{"formula": "FeCo2Ni", "sg": "I-4m2", "case": "-1.6% biaxial strain in the (001) plane", "xc": "MEAM (force field)", "strain energy E_s [meV atom⁻¹]": 5.224, "avg. in-plane stress (+ = tension) [GPa]": -4.784}
{"formula": "Ta6MoW4Ru", "sg": "No. 44", "xc": "PBEsol", "V/N [Å³ per atom]": 16.3}
{"formula": "Pb2Mg6Se7S", "sg": "No. 8", "xc": "HSE06", "calculated band gap E_g [eV]": 1.59}
{"formula": "Ti2ZrSeTe5", "sg": "P3m1", "xc": "r²SCAN+D3(BJ)", "N(E) within ~0.2 eV of E_F [states/eV per atom]": 0.376}
{"formula": "CsRbCu2F6", "sg": "No. 97", "case": "pressurized to 2 GPa", "xc": "PBEsol", "V/N [Å³ per atom]": 14.2}
{"formula": "SnBr2 (stannous bromide)", "sg": "No. 62", "case": "uniaxial strain ε = +1.5% along [001]", "xc": "DD-r²SCANH", "calculated E_g (direct) [eV]": 3.599, "experiment": "unstrained SnBr2 (Pnma): band gap 3.4 eV (powder, 300 K, diffuse reflectance)"}
{"formula": "1T-molybdenum diselenide", "xc": "PBEsol", "calculated band gap E_g [eV]": 0.00, "experiment": "MoSe2 (P63/mmc): band gap 1.1 eV (n-type)"}
{"formula": "Mg4Sn3GeAs8", "sg": "No. 1", "case": "uniaxial strain ε = +1% along [001]", "xc": "PBEsol", "V/N [Å³ per atom]": 26.9}